First-principles data

Crystal	Space group	Theory	Remark	Result	experiment
Co₆Si₂B	P6̄2m, No. 189	DFT (r2SCAN)	-	largest site-resolved magnetic moment 1.47 μB; saturation magnetization 0.00 T; absolute DOS spin polarization at EF 0.00 %; FM stabilisation energy against the most favourable competing order -7 meV per magnetic atom	-
Heusler Co₂VAl	-	DFT (r2SCAN)	-	largest site-resolved magnetic moment 1.12 μB; saturation magnetization 0.50 T; absolute DOS spin polarization at EF 100 %; FM stabilisation energy against the most favourable competing order 98 meV per magnetic atom	ordered moment = 0.92 μB (for Co), saturation moment per atom = 0.46 μB (L2_1)
Lu7Y8CoO16(O2)8	Cm	DFT (r2SCAN)	the magnetic order is undecided	largest site-resolved magnetic moment 2.93 μB; saturation magnetization 0.08 T; FM stabilisation energy against the most favourable competing order 0.0 meV per magnetic atom	-
Zr2NiAl3	R-3m	r²SCAN+rVV10	-	largest site-resolved magnetic moment 0.43 μB; saturation magnetization 0.00 T; absolute DOS spin polarization at EF 0.00 %; FM stabilisation energy against the most favourable competing order -11 meV per magnetic atom	-
CeIr₂B	I4₁/amd, No. 141	DFT (r2SCAN)	-	largest site-resolved magnetic moment 0.47 μB; saturation magnetization 0.10 T; absolute DOS spin polarization at EF 17 %; FM stabilisation energy against the most favourable competing order 5 meV per magnetic atom	-
PdSb7Te16F48	P1	r²SCAN+rVV10	the magnetic order is undecided	largest site-resolved magnetic moment 0.13 μB; saturation magnetization 0.01 T; FM stabilisation energy against the most favourable competing order 3 meV per magnetic atom	-
Fe-langasite Ba₃Fe₃NbSi₂O₁₄	-	r²SCAN+U	the magnetic order is undecided	largest site-resolved magnetic moment 3.81 μB; saturation magnetization 0.17 T; FM stabilisation energy against the most favourable competing order -21 meV per magnetic atom	ordered moment = 4.04 μB (for Fe, 1.5 K, neutron powder diffraction)
Ca₂FeNi₁₆	R3m, No. 160	DFT (r2SCAN)	-	largest site-resolved magnetic moment 3.15 μB; saturation magnetization 0.62 T; absolute DOS spin polarization at EF 68 %; FM stabilisation energy against the most favourable competing order 22 meV per magnetic atom	-
CuFeO₃	R3̄, No. 148	r²SCAN+U+rVV10	-	largest site-resolved magnetic moment 3.81 μB; saturation magnetization 0.72 T; FM stabilisation energy against the most favourable competing order -264 meV per magnetic atom	-
gamma-Fe₂WO₆	-	hybrid DFT (HSE06)	-	largest site-resolved magnetic moment 3.98 μB; saturation magnetization 0.00 T; FM stabilisation energy against the most favourable competing order -91 meV per magnetic atom	-
Ti₃B₂	P4/mbm, No. 127	DFT (r2SCAN)	-	largest site-resolved magnetic moment 0.87 μB; saturation magnetization 0.00 T; absolute DOS spin polarization at EF 0.00 %; FM stabilisation energy against the most favourable competing order -9 meV per magnetic atom	-
Fe₅Ga₂Si	P4/mmm, No. 123	DFT (r2SCAN)	-	largest site-resolved magnetic moment 2.70 μB; saturation magnetization 0.00 T; absolute DOS spin polarization at EF 0.00 %; FM stabilisation energy against the most favourable competing order -11 meV per magnetic atom	-